DFT results

According to DFT-LDA, rock salt scandium antimonide (+1% uniaxial strain along [001]) (remark: without LO-TO splitting) has a maximum zone-center phonon frequency (no LO-TO splitting) of 230 cm-1. At the DFT (PBEsol) level, In₄Ga₂P₃As₃ in Cm shows a cell volume per atom of 24.9 A^3/atom. According to DFT (PBE), Pt₃NiGeSi₃ in Pm has a near-Fermi-level density of states (DOS, window half-width ≈ 0.2 eV) of 0.279 states/eV per atom. According to GW (G0W0@PBE), SrZrO3 in R3m has a calculated band gap E_g of 5.13 eV. At the DFT (PBEsol) level, Y₃ScP₄ in Pm3̄m shows a softest optical mode frequency at q = 0 (negative if unstable) of 115.2 cm-1. At the DFT (PBEsol) level, ZrSi₂O₆ in C2 shows an orientationally averaged effective hole mass (harmonic average) of 3.810 m₀. According to DFT (PBE), GaAlAsSb in R3m (at 3 GPa) has a softest optical mode frequency at q = 0 (negative if unstable) of 51.09 cm-1. At the PBE+D4 level, CsAuCuCl₃ in Ama2 shows a formation energy per atom of -0.87 eV/atom. Measurements on unstrained LaAlO3 (Pm-3m) find a volume of 11.11 Å³/atom (diffraction). According to DFT (PBEsol), cubic LaAlO3 in Pm-3m (+1.2% biaxial strain in the (111) plane) has a cell volume per atom of 10.9 A^3/atom. According to PBE0, Ga7AlP6Sb2 in Pm has a calculated band gap E_g of 1.57 eV. At the DFT (PBEsol) level, In3Al2Sb5 in Imm2 shows a cell volume per atom of 32.4 A^3/atom. Experiment gives SrZnO2 (Pnma) a band gap of 3.95 eV (nanostructure, optical absorption edge). According to PBE0@PBE, strontium zinc oxide in Pnma has a calculated band gap E_g of 4.64 eV. In the lab, Si (Fd-3m) shows a shear modulus of 64 GPa (300 K), a longitudinal speed of sound of 9.05 km/s and a transverse speed of sound of 5.34 km/s. In the lab, Si (diamond, Fd-3m) shows a Poisson's ratio of 0.27 (single crystal, 300 K) and a Knoop hardness of 1150 kgf/mm² (300 K). In the lab, Si (phase not stated) shows a Young's modulus of 165 GPa (melt-infiltrated phase in SiC/SiC composite matrix, nanoindentation). At the DFT (PBEsol) level, R8 silicon (remark: doubtful) shows a G_VRH of 64.61 GPa, a Young's modulus E in the Hill approximation of 155.1 GPa, a ν_VRH of 0.200, a Vickers hardness predicted by an empirical model of 9.756 GPa, a longitudinal acoustic velocity (polycrystalline average) of 8.098 km s⁻¹ and a shear sound speed (polycrystalline) of 4.957 km s⁻¹. At the r²SCAN+rVV10 level, half-Heusler YNiBi in F4̄3m (+3% biaxial strain in the (001) plane) (remark: without LO-TO splitting) shows a maximum zone-center phonon frequency (no LO-TO splitting) of 181 cm-1. At the DFT (PBE) level, GeSiO4 in Cc shows a cell volume per atom of 19.0 A^3/atom. According to DFT (PBEsol), TiVC₂ in P4/mmm has a calculated band gap E_g of 0.00 eV. When BN (hexagonal, AA' stacking, P63/mmc) is measured, the highest zone-centre phonon is 1367 cm⁻¹ (infrared spectroscopy). At the DFT (PBE) level, w-boron nitride (remark: without LO-TO splitting) shows a maximum zone-center phonon frequency (no LO-TO splitting) of 1111 cm-1. At the PBE+D4 level, AlGaN2 in Amm2 (remark: doubtful: it includes the strain energy of another functional's geometry) shows a formation energy per atom of -0.62 eV/atom. At the DFT (PBEsol) level, BaCaTi2O6 in P4/mmm shows a formation energy per atom of -3.24 eV/atom. According to DFT (PBEsol), Li4BN2Cl in P4/mmm has a cell volume per atom of 17.1 A^3/atom. At the rigid-ion Morse (force field) level, karrooite (magnesium dititanate) (+2.25% shear strain between [010] and [001]) shows an energy relative to the unstrained structure of 1.181 meV/atom and a shear stress σ_s of 1.455 GPa. At the PBE0 level, Pb3ZrTi2O9 in Pmm2 (+1.6% biaxial strain in the (001) plane) shows a calculated band gap E_g of 4.21 eV. According to DFT (PBEsol), In3GaPSb2As in Pmm2 (-3% uniaxial strain along [001]) has a maximum first-shell bond length around gallium of 2.612 Å and an average lateral strain of 1.098 %. At the r²SCAN+rVV10 level, ScInGeS in P3m1 shows a formation energy per atom of -0.85 eV/atom. At the GW (G0W0@PBE) level, WMoO₄ in P6̄m2 (at 4 GPa) shows a calculated direct band gap of 2.059 eV. At the r2SCAN meta-GGA level, HfSnSi₂O₈ in P2 (+1% biaxial strain in the (010) plane) shows an electron effective mass of 0.48 m₀. At the DFT (PBE) level, zeta′-Au₅Sn (-4.5% uniaxial strain along [1-100]) shows an average lateral strain of 1.920 %. At the HSE06 hybrid DFT level, stannite Cu₂ZnGeTe₄ (+1% biaxial strain in the (001) plane) shows a calculated direct band gap of 0.399 eV. At the PET-MAD-S 1.6 (machine-learned potential) level, rock-salt AgF in Fm-3m (-2.4% uniaxial strain along [001]) shows an energy relative to the unstrained structure of 0.936 meV/atom and a σ (uniaxial, tension positive) of -0.928 GPa. According to DFT (PBE), Al₄P₃As in Amm2 has a calculated density of 2.663 g cm⁻³, a mean NN distance of 2.395 Å, an a-axis length of 3.933 Å, a lattice parameter b of 7.865 Å, a cell parameter along the c axis of 11.12 Å and an average of the 4 shortest interatomic distances from the As site of 2.448 Å. At the DFT (PBEsol) level, ScInSnSiO₇ in P1 shows a calculated density of 4.815 g cm⁻³, a mean NN distance of 1.828 Å, an a-axis length of 5.118 Å, a lattice parameter b of 5.481 Å, a cell parameter along the c axis of 5.489 Å and an average of the 4 shortest interatomic distances from the Sn site of 1.964 Å. At the DFT (PBE) level, lanthanum tantalate in P4̄m2 (remark: doubtful) shows an electron effective mass of 0.86 m₀.